DFT results

[rev-vdW-DF2] MoS4Se2Te2W3 in No. 6: mean atomic volume = 20.5 Å³/atom
[LDA] LaNdO3 in No. 156: mean atomic volume = 14.9 Å³/atom
[r2SCAN+D3(BJ)] LuOBiS2 in P4/nmm: mean atomic volume = 20.7 Å³/atom
[EAM (force field)] L10 NiCu in P4/mmm: mean atomic volume = 11.6 Å³/atom
[PBEsol] AlN4Y3 in No. 166: mean atomic volume = 12.8 Å³/atom
[r2SCAN+D4] Na3LiH4 in Pm-3m: mean atomic volume = 12.4 Å³/atom
[PBE+D3(BJ)] VNbS4 in Pm: mean atomic volume = 17.5 Å³/atom
[WC] tin(IV) oxide (SnO2) in No. 180: mean atomic volume = 22.6 Å³/atom [experiment: SnO2 (P42/mnm): volume = 11.92 Å³/atom (diffraction)]
[MACE-MPA-0 (machine-learned potential)] CoNiRu2 in No. 47: mean atomic volume = 12.4 Å³/atom
[PBEsol] MnZnF2Cl2 in Cmmm: mean atomic volume = 15.9 Å³/atom
[rev-vdW-DF2] GeIPSn in No. 31: mean atomic volume = 27.7 Å³/atom
[PET-OMAD-S (machine-learned potential)] AsIn3N2 in No. 44: mean atomic volume = 18.9 Å³/atom